Q: What does SCAN give for a 2D slab of Pt$_{3}$Se$_{4}$S$_{2}$?
A: The calculated E$_{g}$ (direct) is 1.898 eV.

Task: estimate the PBE result for magnesium metatitanate (space group R$\bar{3}$c) (P = 12 GPa).
Answer: calculated E$_{g}$ (direct) 2.464 eV
Experimentally, MgTiO3 (R-3) at ambient pressure has a band gap of 3.7 eV (298 K).

Task: estimate the HSE06@PBE result for MgCdSn$_{2}$O$_{6}$ (space group R3).
Answer: calculated E$_{g}$ (direct) 3.202 eV

Q: What does PBE0@PBE give for GeF2 (space group P212121)?
A: The calculated E$_{g}$ (direct) is 6.346 eV.

Task: estimate the GW (G0W0@PBE) result for scandium orthotantalate (space group P$\bar{4}$m2).
Answer: calculated E$_{g}$ (direct) 4.353 eV

Task: estimate the HSE06@PBE result for ordered Ge$_{0.5}$Si$_{0.5}$O$_{2}$ (space group Cmmm) (+1% [100] uniaxial strain).
Answer: calculated E$_{g}$ (direct) 4.991 eV

Q: What does HSE06@PBE give for Pb$_{3}$HfSn$_{2}$O$_{9}$ (space group P4/mmm) (P = 10 GPa)?
A: The calculated E$_{g}$ (direct) is 3.937 eV.

Q: What does GW (G0W0@PBE) give for zinc-blende InP (space group F-43m) (-1% uniaxial strain along [110])?
A: The calculated E$_{g}$ (direct) is 1.254 eV.
In experiments on unstrained InP (F-43m), the band gap is 1.35 eV (300 K).

Q: What does HSE06@PBE give for In$_{3}$Al$_{3}$PAs$_{5}$ (space group P3m1)?
A: The calculated E$_{g}$ (direct) is 1.131 eV.

Q: What does HSE06@PBE give for a 2D slab of Pb$_{2}$SnGeS$_{4}$?
A: The calculated E$_{g}$ (direct) is 1.658 eV.

Task: estimate the r²SCAN result for GeSi$_{13}$ (space group Cm).
Answer: calculated E$_{g}$ (direct) 1.151 eV

Q: What does PBE give for YSc$_{2}$InN$_{4}$ (space group P2/m) ((001) in-plane biaxial strain of +2.25%)?
A: The calculated E$_{g}$ (direct) is 0.735 eV.

Q: What does optB88-vdW give for TiWO$_{5}$ (space group Pmn2$_{1}$)?
A: The calculated E$_{g}$ (direct) is 1.802 eV.

Task: estimate the HSE06@PBE result for Ge3Si3N8 (space group Pm) (-2.4% biaxial strain in the (100) plane).
Answer: calculated E$_{g}$ (direct) 4.648 eV

Task: estimate the GW (G0W0@PBE) result for AuBiCl4 (space group Cmmm).
Answer: calculated E$_{g}$ (direct) 1.860 eV

Task: estimate the PBE0 result for ordered Sn$_{0.5}$Si$_{0.5}$S$_{2}$ (space group P2).
Answer: calculated E$_{g}$ (direct) 3.383 eV

Q: What does GW (G0W0@PBE) give for ordered RuGe$_{0.5}$Si$_{0.5}$ (space group P2$_{1}$) (-2.25% [010] uniaxial strain) (remark: doubtful: the gap is so narrow that the bands may be crossed or inverted)?
A: The calculated E$_{g}$ (direct) is 0.293 eV.
When unstrained RuGe0.5Si0.5 (alloy, P213) is measured, the band gap is 0.2 eV (electrical transport).

Task: estimate the PBE result for NbNO (space group I4$_{1}$md) (-1% [110] uniaxial strain).
Answer: calculated E$_{g}$ (direct) 1.510 eV
Experimentally, NbNO (P21/c) has an optical gap of 2.1 eV (at an unstated temperature, on a film).

Q: What does HSE06 give for Li2HfO3 (space group C2/m)?
A: The calculated E$_{g}$ (direct) is 6.350 eV.

Task: estimate the LDA result for a 2D slab of GaSbSe$_{2}$Te (biaxially strained in plane by +3%).
Answer: calculated E$_{g}$ (direct) 0.822 eV

Task: estimate the rSCAN result for thortveitite-type cadmium pyrovanadate ((001) in-plane biaxial strain of -2.4%).
Answer: calculated E$_{g}$ (direct) 2.962 eV

Q: What does r²SCAN give for a 2D slab of bismuth tribromide?
A: The calculated E$_{g}$ (direct) is 3.451 eV.

Q: What does PBE give for AlYO$_{3}$ (space group P3m1) (P = 4 GPa)?
A: The calculated E$_{g}$ (direct) is 3.382 eV.

Q: What does PBE0@PBE give for CuPt-ordered Ga$_{0.5}$Al$_{0.5}$As (space group R3m) (+3.6% [0001] uniaxial strain)?
A: The calculated E$_{g}$ (direct) is 2.042 eV.

Task: estimate the PBE0@PBE result for Mg$_{4}$HfSnO$_{8}$ (space group P2/m).
Answer: calculated E$_{g}$ (direct) 6.043 eV

Task: estimate the HSEsol result for strontium titanium oxide (space group P4mm).
Answer: calculated E$_{g}$ (direct) 3.727 eV
In experiments on SrTiO3 (cubic perovskite), the smallest direct gap is 3.75 eV (Γ-Γ).

Task: estimate the GW (G0W0@PBE) result for ordered Ga$_{0.5}$Al$_{0.5}$N (space group P4/mmm) (-1% [001] uniaxial strain).
Answer: calculated E$_{g}$ (direct) 2.848 eV

Task: estimate the PBEsol result for a 2D slab of molybdenum(IV) selenide (biaxially strained in plane by +0.75%).
Answer: calculated E$_{g}$ (direct) 1.505 eV

Q: What does LDA give for h-boron nitride (space group P6$_{3}$/mmc) (-0.75% [0001] uniaxial strain)?
A: The calculated E$_{g}$ (direct) is 3.362 eV.
When BN (hexagonal (layered), P63/mmc) is measured, the smallest direct gap is 6.42 eV (film, 300 K, photocurrent excitation spectroscopy).

Q: What does HSE06 give for cryolite-type Na$_{3}$ScCl$_{6}$ ((001) in-plane biaxial strain of -2.4%)?
A: The calculated E$_{g}$ (direct) is 5.744 eV.

Q: What does HSE06@PBE give for SrAgSeBr (space group P4/nmm)?
A: The calculated E$_{g}$ (direct) is 1.494 eV.

Q: What does GW (G0W0@PBE) give for ordered Hf$_{0.5}$Zr$_{0.5}$O$_{2}$ (space group Cmmm)?
A: The calculated E$_{g}$ (direct) is 5.317 eV.